CaLa2ZrO6 (010) surface [No. 14], 12.0 Å thick film by DFT-r2SCAN -> ionization energy 5.54 eV
Cr3Ru [No. 123], tungsten substitutional on chromium (W_Cr) (13-fold site), 1/24 substitution by MS-PBEl (remark: doubtful) -> electronic density of states near the Fermi level (within about 0.4 eV) 0.727 states/eV per atom, spin polarization P close to the Fermi level 32.85 %, net spin magnetisation per cell 11.65 Bohr magnetons, largest single-site spin moment (m_max) 1.593 Bohr magnetons
ScTaO4 [No. 10], neutral tantalum-on-scandium antisite defect (Ta_Sc), supercell size: 24 atoms, reference: pure elements by r2SCAN+rVV10 -> ΔEf 4.59 eV
SrZnSb2 [No. 139] by DFT-PBEsol -> volume per atom 26.7 Å^3/atom [expt.: SrZnSb2 (Pnma): volume 28.08 Å³/atom (diffraction)]
CaZnSi2O6 clinopyroxene, germanium substitutional on silicon (Ge_Si), 1/8 substitution by DFT-r2SCAN -> cell parameter a 9.863 Å, unit-cell edge length b 8.954 Å, unit-cell edge length c 5.281 Å, average of the 4 shortest interatomic distances from the doping site 1.756 Å, per-atom volume change ΔV/V0 1.017 %
Mg3Au2In [No. 123] by DFT-HSE06 (remark: doubtful: it includes the strain energy of another functional's geometry) -> ΔEf -0.44 eV per atom
VPdNi4 [No. 216] by vdW-DF3-opt2 (remark: doubtful: the average over energy may be far from the value at the Fermi level itself, and can even change the other way) -> electronic density of states near the Fermi level (within about 0.4 eV) 1.026 states/eV per atom
PdNi3In6 (11-20) surface [No. 156], 8.8 Å thick film by DFT-r2SCAN -> electron work function 4.39 eV
BeAg2SnTe4 (100) surface [No. 121], 6.1 Å thick film by SOGGA -> ionization energy 5.06 eV
Ba2CuO2F [R-3m], neutral Ba vacancy, 42-atom cell by DFT-r2SCAN -> net spin magnetisation per cell 2 Bohr magnetons, largest single-site spin moment (m_max) 0.262 Bohr magnetons
BaSb2Ga2O7 [R32] by DFT-PBEsol -> volume per atom 17.9 Å^3/atom
Mo12PtGe3 [Pmmm], Ga substituting for Ge (site 2 of 2), 1 in 6 by r2SCAN+SOC (remark: doubtful: it includes the strain energy of another functional's geometry) -> substitutional energy -0.12 eV
BaSnCuSe3 [No. 11] by DFT-PBEsol -> ΔEf -0.88 eV per atom
NiGe4 (101) surface [No. 125], 3.8 Å thick film by DFT-r2SCAN (remark: doubtful) -> electronic density of states near the Fermi level (within about 0.2 eV) 0.557 states/eV per atom
Co3Pd [No. 123], neutral boron interstitial defect (B_i), 32-atom simulation cell by DFT-PBEsol -> electronic density of states near the Fermi level (within about 0.4 eV) 1.064 states/eV per atom, spin polarization P close to the Fermi level -61.94 %, largest single-site spin moment (m_max) 1.777 Bohr magnetons
Rb2NbO3F (100) surface [No. 107], 8.0 Å thick film by DFT-HSE06 -> computed VBM–CBM gap 4.54 eV
NbMo8 [No. 139], neutral carbon interstitial defect (C_i), supercell of 27 atoms, under niobium-rich conditions by r2SCAN+rVV10 (remark: doubtful) -> ΔEf 1.06 eV
SrNiSn2 [No. 11] by DFT-PBEsol -> cell parameter a 4.560 Å, unit-cell edge length b 4.510 Å, unit-cell edge length c 9.502 Å, calculated density 6.717 g cm⁻³, average nearest-neighbor distance 2.739 Å, mean Sn–neighbor distance (3 nearest neighbors) 2.658 Å
ordered Ti3Mo0.5W1.5Rh [No. 107] by MS2 -> electronic density of states near the Fermi level (within about 0.4 eV) 0.983 states/eV per atom
Co3Ni4Al7 [No. 6], neutral cobalt-on-nickel antisite defect (Co_Ni) (site 1 of 4), 28-atom simulation cell by MS-B86bl (remark: doubtful: the cells may be in different spin or electronic states, so their differences needn't come from the stated change) -> electronic density of states near the Fermi level (within about 0.4 eV) 0.378 states/eV per atom
LaRh6Si3Sb [No. 187], aluminum substitutional on silicon (Al_Si), 1/9 substitution by DFT-PBEsol -> substitutional energy 0.39 eV
Nb7Ru (100) surface [No. 139], 4.6 Å thick film by DFT-HSE06 (remark: doubtful: it includes the strain energy of another functional's geometry) -> surface energy 2.48 J m⁻²
Li2CaMgBr6 [No. 146] by DFT-HSE06 -> conduction-band effective mass 0.34 m₀
Cd4HgO5 [C2/m], (100) surface, 4.8 Å film by optPBE-vdW -> E_vac − E_CBM 4.71 eV
CoSe [No. 164], phosphorus substitutional on selenium (P_Se), 1/18 substitution by r2SCAN+rVV10 -> electronic density of states near the Fermi level (within about 0.4 eV) 0.918 states/eV per atom
Ti3NbCo8 [No. 8], zirconium substitutional on titanium (Zr_Ti) (next to 12 Co and 4 Ti), 1/9 substitution by DFT-r2SCAN -> electronic density of states near the Fermi level (within about 0.4 eV) 1.325 states/eV per atom
CoNi3Cu2 (110) surface [No. 99], 3.5 Å thick film by DFT-r2SCAN (remark: doubtful) -> spin polarization P close to the Fermi level -54.63 %
Rb2PdCl3I [No. 38] by PET-OMat-S (machine-learned potential) -> lowest q = 0 optical phonon frequency ν_opt (minus sign if imaginary) 37.04 cm-1
Ca2Cu4AlGe3 [No. 115], neutral vacancy on the germanium sublattice (V_Ge) (5-fold site), 30-atom simulation cell by DFT-PBEsol -> electronic density of states near the Fermi level (within about 0.4 eV) 0.406 states/eV per atom
ordered Hf1.5Zr0.5CTe [No. 156] by r2SCAN-L -> electronic density of states near the Fermi level (within about 0.4 eV) 0.244 states/eV per atom
MgZr3Pt2PdAl2 (110) surface [No. 38], 5.2 Å thick film by r2SCAN+SOC -> electronic density of states near the Fermi level (within about 0.2 eV) 0.720 states/eV per atom
ordered CaSe0.5Te0.5 [No. 123], arsenic substitutional on selenium (As_Se), 25% As-doped by BLYP -> computed largest gap near EF 1.330 eV, computed gap between the highest occupied and lowest unoccupied levels 0.000 eV